Simulation summary

compound & symmetry & case & expt. & theory & remark & result \\
\hline
AgCu2Sn & R-3m & at 3 GPa & - & r2SCAN & - & near-Fermi-level density of states (DOS, window half-width ≈ 0.2 eV) 0.212 states/eV per atom \\
InAl2Sc3N6 & P-1, no. 2 & ordering with P-1 symmetry, 36% of pairs unlike & - & PBEsol & - & mean atomic volume 11 Å^3/atom \\
BiTh2N2 & I4/mmm, no. 139 & - & - & SCAN & - & near-Fermi-level density of states (DOS, window half-width ≈ 0.2 eV) 0.163 states/eV per atom \\
CaMg2PBi & P3m1, no. 156 & +2.4% isotropic strain within the (11-20) plane & - & MACE-MPA-0+D3(BJ) (machine-learned potential) & - & energy difference ΔE with respect to the unstrained lattice 6.656 meV per atom; direction-averaged in-plane stress σip (positive for tension) 1.718 GPa \\
Co2Cu & P-3m1, no. 164 & - & - & PBEsol & - & net spin moment 1.1 μB/atom \\
NiIr3Si4 & Pm, no. 6 & - & - & SevenNet-0 (machine-learned potential) & without LO-TO splitting & highest Γ-point phonon frequency 350 cm^-1 \\
Cu3BiS3 & R-3, no. 148 & - & Cu3BiS3 (P212121): volume = 19.26 Å³/atom (diffraction) & PBE & - & mean atomic volume 19 Å^3/atom \\
WC-type NbN & P-6m2 & - & volume = 10.44 Å³/atom (diffraction) & PET-OMat-S (machine-learned potential) & - & mean atomic volume 11 Å^3/atom \\
RbB3C5 & Amm2 & - & - & PBE & - & near-Fermi-level density of states (DOS, window half-width ≈ 0.2 eV) 0.217 states/eV per atom \\
Sc2SeTe2 & - & atomically thin sheet & - & PBEsol & - & CBM effective mass 0.50 m0 \\
Ta2Si & I4/mcm & +2% biaxial strain in the (100) plane & - & r2SCAN & - & lowest Γ-point phonon frequency excluding acoustic modes (imaginary reported as negative) 98.85 cm^-1 \\
ordered Sn0.5Ge0.5 & Pmma, no. 51 & +2.25% [100]/[010] shear strain & - & PET-OMAD-S (machine-learned potential) & - & energy difference ΔE with respect to the unstrained lattice 0.779 meV per atom; σ_shear 0.377 GPa \\